Simulation summary

magnesium metasilicate post-perovskite [Cmcm], under 3 GPa / HSE06 / average volume per atom: 8.0 Å3/atom; vs measured: MgSiO3 (Pbca) at ambient pressure: volume = 10.39 Å³/atom (diffraction)
tetragonal InSc$_{5}$Te$_{4}$ [I4/m], under 0.5 GPa / r2SCAN / average volume per atom: 25.4 Å3/atom
hexagonal Mo$_{6}$HfP$_{4}$ [P$\bar{6}$m2] / MACE-MPA-0 (machine-learned potential) / average volume per atom: 14.5 Å3/atom
cubic PoCl$_{2}$ [Fm$\bar{3}$m] / PBEsol / average volume per atom: 27.7 Å3/atom; vs measured: PoCl2 (Pmmm): volume = 23.77 Å³/atom (diffraction)
tetragonal ZnAgPtPd [I4/mmm] / r2SCAN+SOC / average volume per atom: 15.0 Å3/atom
tetragonal Ga$_{2}$In$_{2}$BAs$_{5}$ [I$\bar{4}$m2] / PET-OMAD-S+D3(BJ) (machine-learned potential) / average volume per atom: 22.0 Å3/atom
monoclinic Cu$_{3}$SrBaO$_{5}$ [C2/m], C2/m ordered phase, 100% dissimilar pairs / PBEsol / average volume per atom: 13.9 Å3/atom
orthorhombic NiBeMg$_{5}$O$_{8}$ [Immm] / PBE0 / average volume per atom: 9.1 Å3/atom
tetragonal RhIrBa$_{2}$As$_{2}$F$_{2}$ [P$\bar{4}$m2] / PBEsol / average volume per atom: 20.0 Å3/atom
triclinic C$_{16}$H$_{4}$Cl$_{4}$P$_{4}$ [P$\bar{1}$], under 1.5 GPa / rVV10 / average volume per atom: 13.4 Å3/atom
tetragonal carbon diselenide [P4$_{2}$/mnm], under 4.5 GPa / LDA / average volume per atom: 21.4 Å3/atom
monoclinic HfHgCu$_{2}$S$_{3}$Se [Cm] / vdW-DF2 / average volume per atom: 24.7 Å3/atom